revPBE+D3 run on Na (Im-3m) finished: atomic volume = 34 Å³ per atom; vs measured: volume 37.71 Å³/atom (5 K, diffraction)
HSE run on Ca5(BO3)3F (Cm) finished: a = 8.136 Å, b lattice parameter = 16.087 Å, c-axis lattice parameter = 3.545 Å, angle between the a and c axes = 100.80 °; vs measured: a = 8.129, b = 16.051, c = 3.539 Å (diffraction structure determination, on the paper's own axes)
HSE06 with spin-orbit coupling run on zirconium triselenide (ZrSe3) (P21/m, no. 11), using the r2SCAN-rVV10 relaxed structure finished: calculated Eg^dir = 1.31 eV
r²SCAN+D4 run on galena (lead sulphide) (remark: without LO-TO splitting) finished: maximum zone-center phonon frequency (no LO-TO splitting) = 52 1/cm; vs measured: highest zone-centre phonon 65.04 cm⁻¹ (300 K, zone-centre TO phonon)
PBE+U run on Li2Mo2O5(SeO3)2 (Pmn21, no. 31) finished: atomic volume = 14 Å³ per atom
BEEF-vdW run on CsCu2I3 (Cmcm) finished: a = 11.678 Å, b lattice parameter = 14.514 Å, c-axis lattice parameter = 5.635 Å; vs measured: a = 10.505, b = 13.147, c = 6.072 Å (diffraction, on the paper's own axes)
MS2 run on benitoite-type BaTiSi3O9 finished: incompressibility = 118 GPa; vs measured: bulk modulus 117.9 GPa (benitoite, low-pressure hexagonal, single crystal, single-crystal X-ray diffraction compression)
AM05 run on Ti2CS MAX phase finished: incompressibility = 196 GPa; vs measured: bulk modulus 145 GPa (sound velocities)
OFR2 run on hcp thulium (P63/mmc, no. 194) (remark: 4f moments left out) finished: spin magnetic moment μS on the thulium atom = 0.00 μ_B; vs measured: ordered moment 7 μB (hexagonal, for Tm, neutron diffraction)
r²SCAN+D4 run on Ba2BiFeS5 (Pnma) finished: longitudinal sound velocity = 3.57 km s⁻¹, transverse sound velocity vt = 2.05 km s⁻¹, Debye temperature (ΘD) = 224 K
PBE0 run on α-sodium trioxovanadate(V) finished: atomic volume = 14 Å³ per atom; vs measured: NaVO3 (Cc): volume 13.74 Å³/atom (diffraction)
vdW-DF2 run on Cs4Ge(P2Se6)2 (Pca21) finished: atomic volume = 36 Å³ per atom; vs measured: volume 32.01 Å³/atom (293 K, diffraction)